formula & symmetry & system & method & remark & result & lab value \\
\hline
AlCu & Pm-3m, no. 221 & with the lattice vectors of NiAl & MACE-MPA-0 (machine-learned potential) & - & Voigt–Reuss–Hill shear modulus 43.78 GPa; E_Hill 121.9 GPa; second-order elastic constant C11 201.1 GPa; second-order elastic constant C12 182.4 GPa; second-order elastic constant C44 105.3 GPa; isotropic Poisson ratio (VRH) 0.392 & unstrained AlCu (body-centred orthorhombic): Young's modulus = 138 GPa \\
cubic SrTiO3 & Pm-3m & - & RPBE & doubtful: it includes the strain energy of another functional's geometry & enthalpy of formation -3.06 eV/atom & formation enthalpy = -1653 kJ/mol (perovskite, galvanic cell measurements) \\
Ge3Ga2Te6 & R3m, no. 160 & +2% equibiaxial strain in (0001) & rev-vdW-DF2 & - & (0001) out-of-plane strain -2.214 % & - \\
Al4Ga3YN8 & Cm, no. 8 & - & r²SCAN & - & CBM effective mass 0.26 m₀ & - \\
Ti2AuScO6 & I-42m, no. 121 & - & r²SCAN & - & average volume per atom 10.9 Å³/atom & - \\
Mg2AsH & P4/mmm, no. 123 & - & GGA-PBEsol & - & near-Fermi-level density of states (DOS, window half-width ≈ 0.2 eV) 0.085 states/eV per atom; Voigt–Reuss–Hill shear modulus 40.68 GPa; E_Hill 100.0 GPa; second-order elastic constant C11 116.8 GPa; second-order elastic constant C12 44.95 GPa; second-order elastic constant C13 18.79 GPa & - \\
ZnPbCs2Br6 & P4/mmm, no. 123 & under 1.5 GPa & GGA-PBE & - & unit-cell edge length a 5.706 Å; unit cell dimension c 10.84 Å; ρ_calc 4.790 g/cm^3; mean NN distance 2.915 Å & - \\
TiZrN2 & P4/mmm & - & revTPSS & - & average volume per atom 10.9 Å³/atom & - \\
NbInO2S2 & P21, no. 4 & - & HSE06@PBE & - & calculated E_gap 2.79 eV & - \\
W3NbS3Se5 & Cm, no. 8 & ε_[001] = -1.5%, uniaxial & r²SCAN+rVV10 & doubtful & near-Fermi-level density of states (DOS, window half-width ≈ 0.4 eV) 0.254 states/eV per atom & - \\
ScYSi2O7 & C2, no. 5 & +1.2% equibiaxial strain in (001) & r²SCAN & - & distance from Sc to its farthest first-shell neighbor 2.142 Å; (001) out-of-plane strain -1.266 % & - \\
ordered In0.25Ga0.75As0.75Sb0.25 & Cm, no. 8 & ε_[001] = +3%, uniaxial & LDA & - & average volume per atom 25.6 Å³/atom & - \\
Ga3AlAsP2Sb & Amm2 & - & LDA & doubtful: it includes the strain energy of another functional's geometry & energy relative to the Pmm2 ordering -9.192 meV/atom & - \\
Al4W9Ti3 & C2, no. 5 & -0.8% equibiaxial strain in (001) & EAM (force field) & - & E_strained − E_unstrained 3.135 meV/atom; average of the two in-plane principal stresses (tension taken as positive) -3.724 GPa & - \\
In2Ag3Au & P-6m2, no. 187 & - & MACE-MPA-0 (machine-learned potential) & - & bulk elastic modulus 71 GPa & - \\
SnPbO2 & P4mm, no. 99 & ε_[110] = +1%, uniaxial & rev-vdW-DF2 & - & ⟨ε⊥⟩ -0.286 % & - \\